Q: What does DFT-LDA give for tetragonal YBiO2Cl2 (space group P4mm) ((1,1) superlattice)?
A: The V/N is 16.7 Å^3/atom.

Q: What does r²SCAN give for Pb3CdTe2Se2 (space group Cm) (1 + 1 superlattice)?
A: The V/N is 30.4 Å^3/atom.

Q: What does PET-OMat-S+D3(BJ) (machine-learned potential) give for Ga2AsP (space group P-4m2) (3 + 3 superlattice)?
A: The V/N is 21.5 Å^3/atom.

Q: What does DFT-LDA give for trigonal WMoSeSTe2 (space group P3m1) ((2,2) superlattice)?
A: The V/N is 20.9 Å^3/atom.

Q: What does GGA-PBEsol give for tetragonal TaNbS2F4 (space group P4/mmm) ((1,1) superlattice)?
A: The V/N is 19.2 Å^3/atom.

In experiments on NaAgO (I-4m2), the volume is 17.37 Å³/atom (diffraction).
Q: What does GGA-PBEsol give for orthorhombic NaAgO (space group Pmmm) ((1,1) superlattice)?
A: The V/N is 15.4 Å^3/atom.

Task: estimate the GGA-PBEsol result for SnPbSeS (space group P4/mmm).
Answer: V/N 26.0 Å^3/atom

Q: What does GGA-PBEsol give for Zn4Se2TeS (space group Pm) (1 + 1 superlattice)?
A: The V/N is 22.8 Å^3/atom.

Q: What does PBE+D3(BJ) give for ZnCdSeTe (space group Pmm2) (3 + 3 superlattice)?
A: The V/N is 28.6 Å^3/atom.

Task: estimate the PET-OMat-S (machine-learned potential) result for hexagonal LaThAg4 (space group P6/mmm) ((1,1) superlattice).
Answer: V/N 24.1 Å^3/atom

Task: estimate the PET-OMat-S (machine-learned potential) result for Au2Ni2Pd2InGe (space group P3m1) (1 + 1 superlattice).
Answer: V/N 16.1 Å^3/atom

Task: estimate the GGA-PBE result for hexagonal ScAu3 (space group P6_3/mmc).
Answer: V/N 18.4 Å^3/atom

Q: What does rigid-ion Morse (force field) give for cubic SiGeO4 (space group F-43m)?
A: The V/N is 18.9 Å^3/atom.

Task: estimate the GGA-PBE result for tetragonal Cu2TlInSe4 (space group I-4).
Answer: V/N 26.0 Å^3/atom

Q: What does PBE+D3(BJ) give for Al2AsPS4Se4 (space group P-4) (2 + 2 superlattice)?
A: The V/N is 25.3 Å^3/atom.

Q: What does PET-OMAD-S (machine-learned potential) give for monoclinic Al2Ga2P3N (space group Cm) ((2,2) superlattice)?
A: The V/N is 18.2 Å^3/atom.

Q: What does PET-OMat-S (machine-learned potential) give for cubic WFe2Al (space group Fm-3m)?
A: The V/N is 12.5 Å^3/atom.

Task: estimate the GGA-PBEsol result for orthorhombic TiVSiGe (space group Pmmn) ((1,1) superlattice).
Answer: V/N 14.2 Å^3/atom

Task: estimate the GGA-PBEsol result for Sn2Pb2S2SeTe (space group Pm) (4 + 4 superlattice).
Answer: V/N 28.0 Å^3/atom

Q: What does optB86b-vdW give for HfTiGe2 (space group Amm2)?
A: The V/N is 17.4 Å^3/atom.

Task: estimate the SevenNet-0 (machine-learned potential) result for trigonal Li2F (space group P-3m1).
Answer: V/N 12.9 Å^3/atom

In the lab, LiGaS2 (Pna21) shows a volume of 20.01 Å³/atom (diffraction).
Task: estimate the PET-OMAD-S+D3(BJ) (machine-learned potential) result for trigonal LiGaS2 (lithium thiogallate) (space group P-3m1).
Answer: V/N 15.5 Å^3/atom

As measured, YAuGe (P63mc) has a volume of 20.52 Å³/atom (diffraction).
Q: What does r²SCAN give for hexagonal YAuGe (space group P6_3mc)?
A: The V/N is 20.9 Å^3/atom.

Task: estimate the PBE+D2 result for hexagonal Co2AgPd (space group P-6m2) ((1,1) superlattice).
Answer: V/N 13.4 Å^3/atom